First-principles data

Hf2Nd2O7 pyrochlore by HSE06 (remark: 4f levels left out) -> calculated band gap 5.5 eV [measured: band gap = 5.0 eV (single crystal, ultraviolet absorption)]
Cu3InTe4 in I-42m by HSE06 -> calculated band gap 0.0 eV
SrBiO2(NO3) in Cm by r2SCAN -> calculated band gap 2.4 eV
pyrite-type N2Sn by HSE06 -> calculated band gap 2.3 eV